When NiGeTeO$_6$ (space group P312) is calculated with r2SCAN+U, the bulk modulus B is 160 GPa.
We ran r2SCAN+rVV10 on CaO$_3$ (space group Aea2) and found that its bulk modulus B is 85 GPa.
When Zn$_3$Na$_2$O$_4$ (space group C2/c) is calculated with r²SCAN, the bulk modulus B is 74 GPa.
When Co$_2$MnTaSb$_2$ (space group I-42d) is calculated with r²SCAN, the bulk modulus B is 147 GPa.
We ran r2SCAN+rVV10 on Zn$_2$PbO$_4$ (space group P4$_1$22) and found that its bulk modulus B is 151 GPa.
When In8Al8SbAs15 (space group P2221) is calculated with r2SCAN+rVV10, the bulk modulus B is 67 GPa.
We ran r2SCAN+rVV10 on Ba$_3$Ge$_2$Si$_2$Te (space group Cm) and found that its bulk modulus B is 31 GPa.
When NiGe$_2$ (space group Cmcm) is calculated with r²SCAN, the bulk modulus B is 86 GPa.
When W$_3$Al$_2$N$_6$ (space group Cmcm) is calculated with r²SCAN, the bulk modulus B is 228 GPa.
We ran r²SCAN on ReSm$_3$O$_8$ (space group P2$_1$/c) and found that its bulk modulus B is 152 GPa.
When LiAl2SbTe2 (space group I-4m2) is calculated with r2SCAN+D4, the bulk modulus B is 38 GPa.
When AlMoB MAB phase (space group Cmcm) is calculated with r2SCAN+rVV10, the bulk modulus B is 228 GPa. Experimentally, AlMoB (Cmcm) has a bulk modulus of 232.9 GPa (layered orthorhombic AlMoB, ceramic, 300 K, resonant ultrasound spectroscopy).